Calculated properties

Tl2VF6 in Fm-3m by DFT (PBEsol) -> net magnetic moment μ 0.11 μB per atom
VGaO3 in No. 148 by r2SCAN meta-GGA -> net magnetic moment μ 0.40 μB per atom
NiPt5Fe2 in No. 139, -1.2% biaxial strain in the (001) plane by DFT (PBEsol) -> net magnetic moment μ 1.09 μB per atom
GdPt5Al2 in I4/mmm by LDA+U+SOC -> net magnetic moment μ 0.88 μB per atom
CrCu3Te2Se2 in No. 35 by MS-B86bl -> net magnetic moment μ 0.13 μB per atom
MnCuGa in No. 194, +2.4% biaxial strain in the (11-20) plane by mBEEF -> net magnetic moment μ 1.25 μB per atom
Zr2FeZn3 in No. 166 by DFT-LDA -> net magnetic moment μ 0.00 μB per atom
1T-VTe2 in P-3m1, +4.5% shear strain between [1-100] and [11-20] by HSE06+D3(BJ) -> net magnetic moment μ 0.42 μB per atom
rhombohedral LaFeO3 by r2SCAN+rVV10 -> net magnetic moment μ 0.97 μB per atom; vs measured: LaFeO3 (orthorhombic perovskite, Pnma): saturation moment per atom = 0.0088 μB (single crystal, in a saturating field, weak ferromagnetic moment of canted antiferromagnet)
V2CoC in No. 160 by DFT-LDA -> net magnetic moment μ 0.08 μB per atom
CeSH in No. 194, on the lattice of CeSeH by MGGAC -> net magnetic moment μ 0.33 μB per atom
Mn2Co3Al in No. 65, +1.5% biaxial strain in the (100) plane by WC -> net magnetic moment μ 1.34 μB per atom
Ni2AuZn in C2/m by mBEEF -> net magnetic moment μ 0.21 μB per atom
VPbO2 in No. 166, -2% uniaxial strain along [11-20] by DFT-LDA -> net magnetic moment μ 0.44 μB per atom
Ca4MnFeN4 in No. 8 by r2SCAN meta-GGA (remark: not the ground state) -> net magnetic moment μ 0.50 μB per atom
CoNi in Pm-3m by r2SCAN meta-GGA -> net magnetic moment μ 1.34 μB per atom; vs measured: CoNi (alloy, Fm-3m): saturation moment per atom = 1.235 μB (magnetic induction)
FeN2 in No. 58, on the lattice of RuN2 by DFT-LDA -> net magnetic moment μ 0.16 μB per atom
MgMnSi in No. 129 by r2SCAN+D3(BJ) (remark: not the ground state) -> net magnetic moment μ 0.79 μB per atom
MnGa2S4 in I-4, +3% biaxial strain in the (001) plane by DD-r2SCANH -> net magnetic moment μ 0.71 μB per atom
Mn4Co4BiSb3 in No. 215 by PBEsol+SOC -> net magnetic moment μ 1.00 μB per atom
MnCo5Ni2 in I4/mmm by r2SCAN+rVV10 -> net magnetic moment μ 1.75 μB per atom
Cu2Co2PtMn in No. 123 by DFT-LDA -> net magnetic moment μ 1.12 μB per atom
NiPtGe in No. 216, on the lattice of PdPtGe by DFT-LDA -> net magnetic moment μ 0.00 μB per atom
Sc3RuLi2 in No. 123 by DFT-LDA (remark: doubtful) -> net magnetic moment μ 0.00 μB per atom
CsKFeGeTe4 in No. 23 by DFT-LDA -> net magnetic moment μ 0.50 μB per atom
MnFeNiGa in No. 44 by DFT (PBEsol) -> net magnetic moment μ 1.00 μB per atom; vs measured: MnFeNiGa (F-43m): saturation moment per atom = 0.8625 μB (5 K, SQUID magnetometry)
Pt3Ni2Au in P4/mmm by vdW-DF-C09 -> net magnetic moment μ 0.30 μB per atom
NbRuCo2 in No. 123, on the lattice of VRuCo2 by HSE06 hybrid DFT -> net magnetic moment μ 0.63 μB per atom
LaCr2SiGeC in No. 99 by HSE06 hybrid DFT -> net magnetic moment μ 0.73 μB per atom
MnRh2Al3 in P4/mmm, +1.5% biaxial strain in the (001) plane, other dimensions held by PBEsol+SOC -> net magnetic moment μ 0.38 μB per atom
MgNiO2 in No. 47, -4.5% uniaxial strain along [001] by AM05 -> net magnetic moment μ 0.00 μB per atom
Mn2CoSn in No. 216 by HSE06 hybrid DFT -> net magnetic moment μ 2.27 μB per atom; vs measured: saturation moment per atom = 0.745 μB (polycrystal, 5 K, SQUID)